First-principles data

* SrCdO2 [P4/mmm]: DFT-HSE06 calculated smallest direct gap 1.780 eV
* In6BAs7 [R3m]: MACE-MPA-0 (machine-learned potential) (remark: without LO-TO splitting) highest zone-center phonon frequency 475 cm-1
* ordered LaCo2Si0.5Ge0.5N [Amm2], spins alternating (010) planes: DFT-PBEsol density 7.726 g/cm³, mean distance to the nearest neighbour 2.067 Å
* CaFeIrGe2 [I-4m2], +1.5% biaxial strain in the (100) plane: DFT-HSE06 density of states within about 0.2 eV of the Fermi level 0.290 states/eV per atom, spin polarisation near the Fermi level 18.93 %, largest spin moment on one atom 3.223 μB
* CaIrAl4Si2 [P4/mmm], +1.2% shear strain between [100] and [001]: DFT-r2SCAN density of states within about 0.2 eV of the Fermi level 0.184 states/eV per atom, energy relative to the unstrained cell 0.516 meV/atom, shear stress 0.756 GPa
* ordered Ti2MnRh2AuAl1.5Ga0.5 [Fmm2], +3% uniaxial strain along [010], other dimensions held: DFT-r2SCAN mean distance to the nearest neighbour 2.600 Å, shortest distance from Al to its first shell of neighbours 2.593 Å, longest distance from Al to its first shell of neighbours 3.342 Å
* AgH2OCl [Pmma]: DFT (LDA) (remark: doubtful) hole mass (harmonic mean over directions) 1.017 m_e
* L12 Ni3Sn: r2SCAN+SOC calculated band gap 0.0 eV; vs measured: Ni3Sn (P63/mmc): band gap 0 eV (a metal, no gap)
* RhPdO2 [R-3m], -2.4% uniaxial strain along [0001], other dimensions held: MACE-MPA-0 (machine-learned potential) energy relative to the unstrained cell 6.984 meV/atom, uniaxial stress, positive in tension -7.670 GPa
* Ta3Mo4 [R3m]: DFT-r2SCAN density of states within about 0.2 eV of the Fermi level 0.502 states/eV per atom
* Sc2GeTe4 [C2/m]: DFT-PBEsol volume 28 Å³/atom
* Sr2LaTaO6 [C2/m], -1% biaxial strain in the (001) plane: DFT-HSE06 calculated smallest direct gap 5.426 eV, energy relative to the unstrained cell 1.880 meV/atom, mean in-plane stress, positive in tension -1.825 GPa
* Cs2MgGeS4 [I-42m]: DFT-HSE06 mean electron effective mass 0.37 m_e
* AgSi2AsP2 [Cc]: DFT-HSE06 calculated band gap 1.0 eV
* Co4Pt3Mn2 [C2/m], -3.6% biaxial strain in the (001) plane, other dimensions held: DFT-r2SCAN net magnetic moment 1.8 μB/atom
* Na2AlNiO4 [P2/m], at 4 GPa: DFT-PBEsol (remark: not the ground state) calculated band gap 0.0 eV
* Ag2CuAl4 [R3m], -3% biaxial strain in the (0001) plane, other dimensions held: DFT-PBEsol energy relative to the unstrained cell 21.60 meV/atom, mean in-plane stress, positive in tension -8.038 GPa
* MnZn2InN [P4/mmm]: PBEsol+SOC net magnetic moment 0.6 μB/atom
* chromium sulfide chloride (CrSCl) [Pmmn], +0.5% biaxial strain in the (001) plane: rev-vdW-DF2 (remark: doubtful: the gap is so narrow that the bands may be inverted) hole mass (harmonic mean over directions) 0.380 m_e
* palladium diselenide (PdSe2) [Pa-3], -1% uniaxial strain along [010]: DFT-PBEsol volume 19 Å³/atom; vs measured: unstrained PdSe2 (Pbca): volume 21.20 Å³/atom (diffraction)
* MnCo [P4/mmm]: rSCAN (remark: not the ground state) net magnetic moment 2.5 μB/atom
* Eu3SnSeTe3 [R3m]: DFT-r2SCAN net magnetic moment 2.6 μB/atom
* Sr2HfTiSe6 [P4mm], at 1 GPa: DFT-r2SCAN change in volume -1.987 %
* C12H4F4Cl2Se2 [P-1]: r2SCAN+D3(BJ)-ATM formation energy -0.3 eV/atom